AsIn$_2$P (P-4m2, no. 115)
functional: DFT (PBE)
computed band gap: 0.15 eV

CsH$_2$NaO$_2$ (Pm, no. 6)
functional: HSE06@PBE
computed band gap: 4.20 eV

ZnIn2Se4 (I-4), -1% biaxial strain in the (001) plane
functional: DFT (PBEsol)
computed band gap: 0.86 eV
measured: unstrained ZnIn2Se4 (I-4): band gap = 1.82 eV

MoO$_6$W (P4/nmm, no. 129), +1% equibiaxial strain in (001)
functional: HSE06@PBE
computed band gap: 1.78 eV